First-principles data

In the lab, undoped Na2Ca2C3O9 (Amm2) shows an optical gap of 6.05 eV (powder, UV cutoff edge in diffuse reflectance). PBEsol predicts that germanium at the carbon position (site 1 of 2) in shortite Na₂Ca₂C₃O₉ (on 1 of 6 sublattice sites) has a calculated largest eigenvalue gap in the neighborhood of the Fermi level of 3.344 eV and a calculated highest occupied to lowest unoccupied eigenvalue gap of 3.344 eV.

PBEsol gives a (010)-oriented surface of VNb₂TaO₈ (Imm2, orthorhombic) (thickness t = 6.8 Å) (remark: not the ground state) an electronic density of states near the Fermi level (within about 0.2 eV) of 0.419 states/eV per atom, a spin polarization ratio near the Fermi energy of 10.48 % and a maximum local spin moment of 1.708 μB.

r2SCAN+SOC predicts that hafnium at the indium position in InS (Pnnm, orthorhombic) (on 1 of 16 sublattice sites) (remark: doubtful) has a ΔE_sub of -0.60 eV.

r²SCAN predicts that a neutral sulfur self-interstitial in AuNbS₃ (Cmcm, orthorhombic) (30 atoms/cell) has an electronic density of states near the Fermi level (within about 0.4 eV) of 0.207 states/eV per atom.

PBEsol gives YNi₄Ge (Cmmm, orthorhombic) a calculated electronic band gap of 0.00 eV.

HSE06 gives the (100) surface of Mg4PdAl (I422) (13.4 Å film) a workfunction of 3.49 eV.

r²SCAN gives tin at the zirconium position in ZrTa₂NbN₄ (P4mm, tetragonal) (on 1 of 4 sublattice sites) an a-axis lattice constant of 3.089 Å, a lattice parameter c of 9.313 Å, a ⟨d⟩ from the doped site to its 6 NNs of 2.323 Å and a ΔV/V (per-atom volumes) of 1.112 %.

PBEsol+SOC gives Mn₂FeB₂ (P4/mbm, tetragonal) a net magnetic moment μ of 0.89 Bohr magnetons per atom.